* CrB-type strontium monosilicide: r2SCAN shear modulus G 34 GPa, Young's modulus 81 GPa
* CaPtCd (No. 62): the Boltzmann equation for a metal (r2SCAN, scaled by Ziman's formula, with PBEsol's spin-orbit correction) Ziman resistivity ρ_e-ph at T = 77 K (r²SCAN plus SOC correction, if any) 2.88 μΩ·cm
* Bi4Si3O12 (I-43d): HSE06 theoretical band-gap energy 5.35 eV [measured: optical gap 4.35 eV (single crystal, transmission cut-off wavelength)]
* TaV3 (No. 225): PBEsol shear modulus G 43 GPa, Young's modulus 119 GPa
* TiNb5C4 (No. 12): r2SCAN London magnetic penetration depth of the defect-free crystal (r2SCAN plus any SOC correction) 75 nm, clean-limit coherence length (r2SCAN, with any SOC correction) 2489 nm, λ × mean-squared phonon energy from r2SCAN (SOC correction included, if any) 544 meV², Allen-Dynes logarithmic average frequency ω_ln (r2SCAN, any SOC correction included) 24.5 meV
* HgBeTe2 (I-42d), temperature: 300, mass of: Hg, mass: 65.4: Boltzmann equation in r2SCAN, with Hg's mass set to 65.4 directionally averaged κ_L at 300 K from the r2SCAN phonon BTE with one element's mass altered 3.33 W m-1 K-1, largest eigenvalue of κ_lat (r2SCAN, phonon BTE, T = 300 K, one element's mass altered) 3.52 W m-1 K-1, r2SCAN BTE phonon thermal conductivity κ_ph in the direction of poorest heat conduction at 300 K, with one element assigned a different mass 2.96 W m-1 K-1, lattice thermal conductivity anisotropy κ_max/κ_min at 300 K with one element's mass changed (BTE, r2SCAN) 1.19, κ_lat (avg., isotopically pure, 300 K, r2SCAN-BTE, mass of one element modified) 3.37 W m-1 K-1, mean phonon Γ/ω at 300 K (r2SCAN BTE, atomic mass of one species altered) 1.80 %
* Ga2TeS2 (No. 109): DD-RSH-CAM with spin-orbit coupling theoretical excess of the smallest direct bandgap over the fundamental bandgap at the DD-RSH-CAM level 0.07 eV
* Zn2GeSe4 (No. 82): r2SCAN formation energy -0.61 eV per atom